Simulation summary

| Formula | Space group | Case | Method | Volume per atom [Å3/atom] | measured |
|---|---|---|---|---|---|
| NbAu2 | P6/mmm | at 3 GPa | LDA+U | 16.3 | NbAu2 (P6/mmm) at ambient pressure: volume 16.69 Å³/atom (diffraction) |
| HgSSeZn | P3m1 | -4.5% biaxial strain in the (0001) plane | DFT-PBE | 23.7 | - |